First-principles data

formula & symmetry & system & measured & functional & remark & result \\
\hline
tetragonal AlGeSc & P4/nmm & - & - & revTPSS & - & density of states within about 0.4 eV of the Fermi energy 0.497 states/eV per atom \\
triclinic CsSSe$_{2}$V(100) & P$\bar{1}$ & t$_{film}$ = 10.9 Å & - & DFT (PBEsol) & - & ionization potential 3.94 eV \\
Fe2P & Pnma & (100) surface, 11.0 Å film & - & DFT (r2SCAN) & - & magnetic moment 1.14 Bohr magnetons per atom \\
tetragonal Ge$_{2}$MnSc$_{2}$(100) & P4/mbm & t$_{film}$ = 6.5 Å & - & HISS & not the ground state & magnetic moment 0.98 Bohr magnetons per atom \\
orthorhombic Sc$_{2}$Te$_{3}$ (scandium sesquitelluride) & Fddd & (100) facet, t$_{film}$ = 6.1 Å & - & mBEEF & doubtful: it includes the strain energy of another functional's geometry & surface energy 0.62 J/m^2 \\
monoclinic Cd$_{3}$MgSSe$_{3}$ & Cm & Li dopant on a Mg site (Li$_{\mathrm{Mg}}$), 1 of 4 replaced & - & hybrid DFT (HSE06) & - & calculated maximum bandgap in the neighbourhood of the Fermi energy 2.017 eV; calculated highest occupied to lowest unoccupied eigenvalue gap 0.000 eV \\
Mn4CoNi15 & P4/mmm & - & - & hybrid DFT (HSE06) & doubtful: it includes the strain energy of another functional's geometry & ΔH$_{f}$ -0.22 eV atom⁻¹ \\
tetragonal O$_{6}$TiZr$_{2}$(100) & P4$_{2}$/mnm & t$_{film}$ = 7.1 Å & - & hybrid DFT (HSE06) & - & EA 4.10 eV \\
monoclinic Cd$_{2}$Ga$_{8}$P$_{8}$SSe & Pm & - & - & DFT (PBEsol) & - & ΔH$_{f}$ -0.41 eV atom⁻¹ \\
trigonal Al$_{3}$As$_{2}$GaSb$_{2}$(11$\bar{2}$0) & P3m1 & t$_{film}$ = 4.2 Å & - & PET-OMAD-S (machine-learned potential) & - & surface energy 0.52 J/m^2 \\
trigonal F$_{6}$Fr$_{2}$Nb & P$\bar{3}$m1 & neutral interstitial Nb (Nb$_{\mathrm{i}}$), 27 atoms/cell & - & DFT (PBEsol) & - & greatest distance moved by any host atom 0.479 Å \\
Ge$_{8}$SSe$_{3}$Te$_{4}$ & - & two-dimensional structure & - & rMS-RPBEl & doubtful: it includes the strain energy of another functional's geometry & ΔH$_{f}$ -0.06 eV atom⁻¹ \\
AgCu2PS4 & Pmn21 & Pb substituting for Ag, 1 in 4 & - & DFT (PBEsol) & - & calculated maximum bandgap in the neighbourhood of the Fermi energy 0.688 eV; calculated highest occupied to lowest unoccupied eigenvalue gap 0.000 eV \\
tetragonal In$_{6}$Ir$_{4}$Sr(001) & I$\bar{4}$2m & t$_{film}$ = 15.0 Å & - & MS0 & - & density of states within about 0.2 eV of the Fermi energy 0.711 states/eV per atom \\
tetragonal GeNbNi & I4/mmm & - & - & DFT (r2SCAN) & - & volume per atom 14.3 A^3/atom \\
rhombohedral SSnTe & R3m & neutral antisite Sn on the Te sublattice (Sn$_{\mathrm{Te}}$) (3-fold site), 24-atom simulation cell, with respect to the elemental phases & - & r²SCAN+SOC & doubtful: it includes the strain energy of another functional's geometry & defect formation enthalpy ΔH$_{f}$ 0.37 eV \\
monoclinic CsInP$_{2}$Zn(010) & C2/m & t$_{film}$ = 8.3 Å & - & hybrid DFT (HSE06) & - & EA 2.72 eV \\
D022 MoNi3 & I4/mmm & - & - & DFT (r2SCAN) & - & density of states within about 0.4 eV of the Fermi energy 0.747 states/eV per atom \\
delafossite silver indium oxide & - & Rh dopant on an In site (Rh$_{\mathrm{In}}$), 1 of 7 replaced & undoped AgInO2 (3-layer polytype, R-3m): band gap 2.05 eV (powder, diffuse reflectance) & mBJ & - & calculated maximum bandgap in the neighbourhood of the Fermi energy 1.310 eV; calculated highest occupied to lowest unoccupied eigenvalue gap 1.310 eV \\
orthorhombic Rb$_{2}$SbF$_{5}$ (rubidium pentafluoroantimonate(III)) & Cmcm & Mg dopant on a Sb site (Mg$_{\mathrm{Sb}}$), 1 of 4 replaced & - & hybrid DFT (HSE06) & - & lattice parameter a 6.421 Å; cell parameter along the b axis 14.74 Å; unit-cell parameter c 6.720 Å; average of the 5 shortest interatomic distances from the doping site 2.002 Å; volume change per atom -1.189 % \\
Heusler Co$_{2}$FeSi & - & Li dopant on a Si site (Li$_{\mathrm{Si}}$), 1 of 8 replaced & - & r²SCAN+rVV10 & - & density of states within about 0.4 eV of the Fermi energy 0.181 states/eV per atom; spin polarisation in the vicinity of the Fermi level 70.90 %; net spin magnetization integrated over the cell 45 Bohr magnetons; largest on-site spin moment 3.052 Bohr magnetons \\
Pb3CdSnS5 & R3m & - & - & hybrid DFT (HSE06) & - & calculated lowest direct bandgap 0.796 eV \\
cubic Bi$_{3}$Yb$_{4}$ & I$\bar{4}$3d & - & - & DFT (PBEsol) & doubtful & density of states within about 0.4 eV of the Fermi energy 8.672 states/eV per atom \\
tetragonal AsBaCaF(101) & P4/nmm & t$_{film}$ = 8.4 Å & - & PBEsol+D3(BJ) & doubtful: it includes the strain energy of another functional's geometry & surface energy 0.76 J/m^2 \\